First-principles data

1. half-Heusler PtTiGe: DFT (r2SCAN) lattice constant a 5.950 Å, density 9.952 g/cm³, mean distance to the nearest neighbour 2.576 Å, shortest distance from Pt to its first shell of neighbours 2.576 Å, longest distance from Pt to its first shell of neighbours 2.576 Å; vs expt.: a = 5.935 Å (powder, diffraction)
2. delta′-NbN, -0.75% strain applied along the [1-100] axis: DFT (r2SCAN) lattice constant a 2.955 Å, lattice constant c 5.587 Å, density 8.363 g/cm³, mean distance to the nearest neighbour 2.204 Å, shortest distance from N to its first shell of neighbours 2.204 Å, longest distance from N to its first shell of neighbours 2.210 Å; vs expt.: unstrained NbN (hexagonal): density = 8.4 g/cm³; unstrained NbN (δ', anti-NiAs type, P63/mmc): a = 2.968, c = 5.549 Å (298 K)
3. Ta2O5 (Pmmn), ε_biax = -1.6% in the (100) plane: DFT (r2SCAN) lattice constant a 3.883 Å, lattice constant b 12.79 Å, lattice constant c 3.814 Å, density 7.743 g/cm³, mean distance to the nearest neighbour 1.923 Å, shortest distance from O to its first shell of neighbours 1.886 Å; vs expt.: unstrained Ta2O5 (phase not stated): density = 8.2 g/cm³ (printed as specific gravity)
4. Zr3S5Se (R3): r2SCAN+rVV10 lattice constant a 6.396 Å, lattice constant c 17.81 Å, density 4.049 g/cm³, mean distance to the nearest neighbour 2.578 Å
5. Zn2AuNb (Cmmm): DFT (r2SCAN) lattice constant a 4.101 Å, lattice constant b 4.073 Å, lattice constant c 7.556 Å, density 11.07 g/cm³, mean distance to the nearest neighbour 2.756 Å, mean distance from Au to its 12 nearest neighbours 2.790 Å
6. BiGa2Co4Nb4Sb (I-4): hybrid DFT (HSE06) lattice constant a 5.817 Å, lattice constant c 11.60 Å, density 9.117 g/cm³, mean distance to the nearest neighbour 2.457 Å
7. PtSn2Se6 (P-31m): r2SCAN+rVV10 lattice constant a 6.539 Å, lattice constant c 6.120 Å, density 6.640 g/cm³, mean distance to the nearest neighbour 2.559 Å, mean distance from Se to its 3 nearest neighbours 2.643 Å
8. AcCsF4 (P4/mmm), +1% strain applied along the [001] axis: DFT (r2SCAN) lattice constant a 4.245 Å, lattice constant c 7.068 Å, density 5.683 g/cm³, mean distance to the nearest neighbour 2.613 Å, shortest distance from F to its first shell of neighbours 2.530 Å, longest distance from F to its first shell of neighbours 3.026 Å
9. Ir2Rh2Cu (Cm), at 5 GPa: DFT (r2SCAN) lattice constant a 8.407 Å, lattice constant b 3.764 Å, lattice constant c 5.947 Å, density 16.30 g/cm³, mean distance to the nearest neighbour 2.642 Å, shortest distance from Cu to its first shell of neighbours 2.638 Å
10. Rh2O3(II)-type Ga2O3, ε_biax = +2% in the (100) plane: DFT (r2SCAN) lattice constant a 7.210 Å, lattice constant b 5.096 Å, lattice constant c 5.213 Å, density 6.500 g/cm³, mean distance to the nearest neighbour 1.955 Å, shortest distance from O to its first shell of neighbours 1.949 Å; vs expt.: unstrained Ga2O3 (α, R-3c): density = 6.48 g/cm³ (293 K)
11. Al4N3P (P3m1): DFT (PBEsol) lattice constant a 3.266 Å, lattice constant c 10.81 Å, density 3.009 g/cm³, mean distance to the nearest neighbour 1.948 Å
12. Ge3Si (Pmma), ε_biax = +3% in the (010) plane: DFT (r2SCAN) lattice constant a 4.089 Å, lattice constant b 3.924 Å, lattice constant c 11.52 Å, density 4.418 g/cm³, mean distance to the nearest neighbour 2.450 Å, shortest distance from Si to its first shell of neighbours 2.430 Å
13. Ruddlesden-Popper Ba2ZrO4 (I4/mmm): DFT (r2SCAN) lattice constant a 4.196 Å, lattice constant c 13.47 Å, density 6.019 g/cm³, mean distance to the nearest neighbour 2.256 Å, shortest distance from Zr to its first shell of neighbours 2.098 Å, longest distance from Zr to its first shell of neighbours 2.118 Å; vs expt.: a = 4.205, c = 13.587 Å (diffraction)
14. SnSi2CGe2 (I-4m2): DFT (PBEsol) lattice constant a 3.692 Å, lattice constant c 16.60 Å, density 4.876 g/cm³, mean distance to the nearest neighbour 2.242 Å
15. ZrNbAl (I4/mmm): DFT (r2SCAN) lattice constant a 3.889 Å, lattice constant c 15.43 Å, density 6.007 g/cm³, mean distance to the nearest neighbour 2.804 Å, mean distance from Al to its 9 nearest neighbours 2.840 Å
16. Cs5H3F2 (C2/m), ε_biax = +2.4% in the (001) plane: DFT (r2SCAN) lattice constant a 14.87 Å, lattice constant b 4.485 Å, lattice constant c 10.62 Å, density 3.811 g/cm³, mean distance to the nearest neighbour 3.063 Å, shortest distance from Cs to its first shell of neighbours 3.024 Å